Compound & Space group & System & lab value & Method & Average volume per atom [Å^3/atom] \\
\hline
LaTe & P63/mmc & - & LaTe (Fm-3m): volume = 33.11 Å³/atom (diffraction) & MACE-MPA-0 (machine-learned potential) & 35 \\
beta-tin Si & I4$_{1}$/amd & - & Si (Fd-3m): volume = 20.02 Å³/atom (298 K, diffraction) & DFT (r2SCAN) & 15 \\
3C-GaP & - & -0.5% biaxial strain in the (001) plane & unstrained GaP (F-43m): volume = 20.24 Å³/atom (diffraction) & DFT-PBEsol & 20 \\
rhombohedral GeC & R$\bar{3}$m & -2.4% biaxial strain in the (0001) plane & - & PBE+D3(BJ) & 12 \\
c-BN & - & +2% biaxial strain in the (110) plane & unstrained BN (F-43m): volume = 5.91 Å³/atom (diffraction) & GFN1-xTB (tight binding) & 6 \\
rutile RuO$_{2}$ & - & - & volume = 10.45 Å³/atom (diffraction) & DFT-PBEsol & 10 \\
cubic AuIn$_{2}$ & Fm$\bar{3}$m & +1% biaxial strain in the (111) plane & unstrained AuIn2 (Fm-3m): volume = 22.91 Å³/atom (diffraction) & RPBE & 27 \\
orthorhombic CaI$_{2}$ & Pnnm & - & - & DFT-PBE & 43 \\
defect chalcopyrite HgGa2S4 & I-4 & - & volume = 22.21 Å³/atom (diffraction) & DFT-PBEsol & 22 \\
tetragonal Ga$_{2}$AlP$_{3}$ & I$\bar{4}$m2 & - & - & DFT-PBEsol & 20 \\
tetragonal TiTaGe$_{2}$ & P4/mmm & - & - & DFT-PBEsol & 17 \\
hexagonal La$_{2}$O$_{3}$ & P$\bar{3}$m1 & at 4 GPa & La2O3 (Ia-3) at ambient pressure: volume = 18.62 Å³/atom (diffraction) & DFT (r2SCAN) & 16 \\
zinc-blende InP & - & at 6 GPa & InP (F-43m) at ambient pressure: volume = 25.41 Å³/atom (diffraction) & GFN1-xTB (tight binding) & 25 \\
BaHg & R-3m & - & - & DFT-PBEsol & 34 \\
CdSnS2 & R3m & - & - & DFT-PBEsol & 28 \\
NaLi2As & Fm-3m & - & - & PET-OMat-S (machine-learned potential) & 17 \\
hexagonal Li3P & P63/mmc & - & volume = 14.63 Å³/atom (167 K, diffraction) & PET-OMat-S (machine-learned potential) & 15 \\
galena (PbS) & Fm-3m & at 4 GPa & PbS (Fm-3m) at ambient pressure: volume = 26.15 Å³/atom (diffraction) & LAK & 27 \\
rhombohedral ordered Ga$_{0.5}$In$_{0.5}$N & R3m & - & - & DFT-PBE & 14 \\
rhombohedral KLaS$_{2}$ & R$\bar{3}$m & +3% biaxial strain in the (0001) plane & unstrained KLaS2 (R-3m): volume = 28.79 Å³/atom (300 K, diffraction) & PET-OMAD-S (machine-learned potential) & 29 \\
trigonal HfTi$_{2}$C$_{2}$N & P$\bar{3}$m1 & - & - & DFT (r2SCAN) & 11 \\
rhombohedral LiScS$_{2}$ & R$\bar{3}$m & - & - & DFT-PBEsol & 17 \\
HfSnTiN3 & I4mm & - & - & PET-OMat-S (machine-learned potential) & 12 \\
rock-salt BeO & - & - & BeO (P63mc): volume = 6.90 Å³/atom (diffraction) & PET-OMAD-S (machine-learned potential) & 6 \\